- monoclinic magnesium gallium aluminum oxide Mg₂Ga₂Al₄O₁₁ [C2/m]: r2SCAN volume 9.4 Å³ per atom
- orthorhombic lanthanum yttrium tantalum oxide La₂YTaO₇ [Cmcm]: PBEsol density 7.07 g/cm³, energy above competing phases 73 meV/atom
- α-quartz SiO2 [P3221], (01-11) surface: r2SCAN ionization potential 8.31 eV [lab value: SiO2 (amorphous): ionisation energy 9.4 eV]
- MgZnGa4Te8 [P-4]: r2SCAN shear modulus 19 GPa, Young's modulus 48 GPa
- MgPd4 [I4/m]: r2SCAN net moment 0.00 μB per atom
- cubic Hf-Ni compound HfNi₃ [Pm3̄m], (211)-oriented surface, spin polarisation off: r2SCAN surface energy 2.50 J/m²
- triclinic KBa₈Cu₃(AsO₄)₇(SO₄) [P1]: r2SCAN+U energy of formation -2.20 eV per atom
- orthorhombic K₂Sc₁₂Ge₃PS₁₁ [Ama2]: r2SCAN surface energy of the lowest termination of the easiest face 0.35 J/m², work function of the lowest termination of the easiest face 0.80 eV
- FeSiO3 [P21/c]: r2SCAN+U energy of formation -2.48 eV per atom [lab value: formation enthalpy -286 kcal/mol, or -2.48 eV/atom (clinoferrosilite)]
- Tb2ZnS4 [Pnma]: r2SCAN (remark: 4f moments left out) net moment 0.00 μB per atom
- Mg3ZnO4 [Pm-3m]: r2SCAN bulk modulus 173 GPa
- triclinic LiScHf₄Zr₁₅O₃₉ [P1]: r2SCAN energy of formation -3.66 eV per atom
- monoclinic BaSi₂O₅ [P2₁/c], (001)-oriented surface: r2SCAN surface energy 0.90 J/m²
- orthorhombic GeSe: HSE06 calculated band gap 1.38 eV [lab value: band gap 1.2 eV (optical)]
- orthorhombic yttrium iron oxide YFe₂O₅ [Pmmn]: r2SCAN+U volume 12.3 Å³ per atom
- rhombohedral yttrium indium selenide YInSe₂ [R3̄m]: r2SCAN+rVV10 bulk modulus 43 GPa